Calculated properties

| crystal | space group | experiment | method | remark | magnetic moment [μB/atom] |
|---|---|---|---|---|---|
| orthorhombic TiBaN2 | Pbca | - | r²SCAN+rVV10 | - | 0.00 |
| Ti2SiO5 | I41/amd | - | r²SCAN+U | - | 0.00 |
| orthorhombic Rh2ThBa | Pmmn | - | r2SCAN meta-GGA | - | 0.00 |
| trigonal PtYAsO6 | P-31c | - | r2SCAN meta-GGA | - | 0.00 |
| rhombohedral indium oxychloride | R3m | - | r²SCAN+rVV10 | - | 0.00 |
| Ta7Te4Se9 | R3 | - | r2SCAN meta-GGA | - | 0.00 |
| tetragonal LiAsTeO6 | P42nm | - | r2SCAN meta-GGA | - | 0.00 |
| tetragonal ordered Hf0.25Ti0.75N | I4/mmm | - | r2SCAN meta-GGA | - | 0.00 |
| monoclinic Ta2HfMgO8 | C2/c | - | HSE06 hybrid DFT | - | 0.00 |
| Gd2IrO6 | P212121 | - | r2SCAN meta-GGA | - | 0.00 |
| trigonal ZnSi5P | P-3m1 | - | r²SCAN+rVV10 | - | 0.00 |
| Ta5Ni21Pt5Te10 | I4 | - | r2SCAN meta-GGA | - | 0.00 |
| rhombohedral TiInSc7Mg2Te14Se2 | R3m | - | r²SCAN+rVV10 | - | 0.00 |
| orthorhombic Fe2ThB2 | Fddd | - | r2SCAN meta-GGA | - | 0.00 |
| rhombohedral Be17W2 | R-3m | - | r²SCAN+rVV10 | - | 0.00 |
| KCuSe2 | P4/mbm | - | r2SCAN meta-GGA | - | 0.00 |
| triclinic CoGd16Si7O40 | P1 | - | r2SCAN meta-GGA | the magnetic order is undecided | 0.14 |
| rhombohedral TaTiP2 | R-3m | - | r2SCAN meta-GGA | - | 0.00 |
| RhHg4 | Im-3m | - | r²SCAN+rVV10 | - | 0.00 |
| CaAl2SiO6 | C2 | - | r2SCAN meta-GGA | - | 0.00 |
| monoclinic Mo2ZnO4 | P2 | - | r²SCAN+U | - | 0.00 |
| anti-CdCl2-type Cs2O | R-3m | - | HSE06+D3 | - | 0.00 |
| Rb2Y2Ti3O10 | P21/c | - | r2SCAN meta-GGA | - | 0.00 |
| triclinic SnAl2In6ZnN10 | P1 | - | r2SCAN meta-GGA | - | 0.00 |
| Rb4Fe16GeTe19 | C2 | - | r2SCAN meta-GGA | - | 0.00 |
| cubic YLa3O6 | Ia-3 | - | HSE06 hybrid DFT | - | 0.00 |
| rhombohedral Sc15Cs7S18 | R-3 | - | r²SCAN+rVV10 | the magnetic order is undecided | 0.02 |
| orthorhombic GaPt2Ge | Pmn21 | - | r2SCAN meta-GGA | - | 0.00 |
| tetragonal Pb5Rh2LiK | I4/mcm | - | r2SCAN meta-GGA | - | 0.00 |
| tetragonal PbW6Ta13 | I4/mmm | - | r²SCAN+rVV10 | - | 0.00 |
| rhombohedral CdSrS2 | R-3m | - | r²SCAN+rVV10 | - | 0.00 |
| Mn2Sb | Cmcm | Mn2Sb (P4/nmm): saturation moment per atom = 0.553 μB (polycrystal, SQUID magnetometry) | r2SCAN meta-GGA | - | 0.02 |